Simulation summary

When an ultrathin sheet of PbSe is calculated with PW91, the directional harmonic mean hole mass ⟨1/m_h*⟩⁻¹ is 0.132 m_e.
We ran GW (G0W0@PBE) on tetragonal SrHBr (P4/nmm) and found that its computed minimum direct band gap is 5.634 eV.
Measurements on unstrained ZnO (wurtzite, P63mc) find a band gap of 3.2 eV. We ran HSE06@PBE on wurtzite ZnO (P63mc) (-1.5% biaxial strain in the (11-20) plane) and found that its computed minimum direct band gap is 2.463 eV.
When rhombohedral Ga₃Al₂N₅ (R3m) ((0001)-plane biaxial strain: -0.75%) is calculated with r2SCAN meta-GGA, the electron band mass is 0.24 m_e.
We ran revTPSS on rhombohedral Al₅PAs₄ (R3m) ((0001)-plane biaxial strain: +1%) and found that its electron band mass is 0.31 m_e.
We ran PBE0@PBE on orthorhombic Cs₂Au₂I₃Cl₃ (Fmm2) (-1.2% uniaxial deformation along [001]) and found that its computed minimum direct band gap is 2.143 eV.
We ran optB88-vdW on orthorhombic IrGe (Pnma) ((001)-plane biaxial strain: -0.5%) and found that its near-Fermi-level density of states (DOS, window half-width ≈ 0.2 eV) is 0.569 states/eV per atom, its E_strain is 0.744 meV per atom and its average in-plane stress (tensile positive) is -1.418 GPa.
We ran DFT (PBEsol) on Cs2SnGeBr6 (P4/m) (+2.4% biaxial strain in the (100) plane) and found that its cell parameter along the c axis is 5.773 Å, its volumetric mass density is 4.293 g cm⁻³, its mean NN distance is 2.998 Å, its shortest Br–X distance (X in the first shell) is 2.740 Å, its longest Br–neighbour distance in the first coordination sphere is 2.901 Å and its strain perpendicular to the (100) plane is -2.223 %.
We ran PET-OMat-S (machine-learned potential) on orthorhombic Ta₂NbCN₂ (Imm2) ((001)-plane biaxial strain: +1%) and found that its E_strain is 4.009 meV per atom and its average in-plane stress (tensile positive) is 5.287 GPa.
When hexagonal RuAg (P6̄m2) (same cell size and shape as CoAg) is calculated with DFT (PBE), the mean NN distance is 2.709 Å and the average of the 12 shortest interatomic distances from the Ru site is 2.744 Å.
When MnAl (P4/mmm) is calculated with DFT-LDA, the total magnetic moment per atom is 1.1 μB per atom.
Experimentally, GeO2 (P42/mnm) has a static permittivity of 14.5 (single crystal, in the basal plane, infrared reflectance). We ran DFT (PBEsol) on argutite (GeO₂) (remark: doubtful) and found that its static dielectric constant κ is 14.
When tetragonal Al₅P₂As₂Sb (I4̄m2) is calculated with PW91 (remark: doubtful: it includes the strain energy of another functional's geometry), the formation energy per atom is -0.5 eV atom⁻¹.
When rhombohedral GaAlP₂ (R3m) is calculated with DFT (PBE), the volume is 21 Å³/atom.
We ran MACE-MPA-0 (machine-learned potential) on Ba3HfTi2O9 (Pmm2) (-0.8% biaxial strain in the (001) plane) and found that its E_strain is 1.714 meV per atom and its average in-plane stress (tensile positive) is -2.484 GPa.
We ran r2SCAN meta-GGA on tetragonal Ca₃AsBiO₇ (I4mm) and found that its near-Fermi-level density of states (DOS, window half-width ≈ 0.4 eV) is 0.109 states/eV per atom.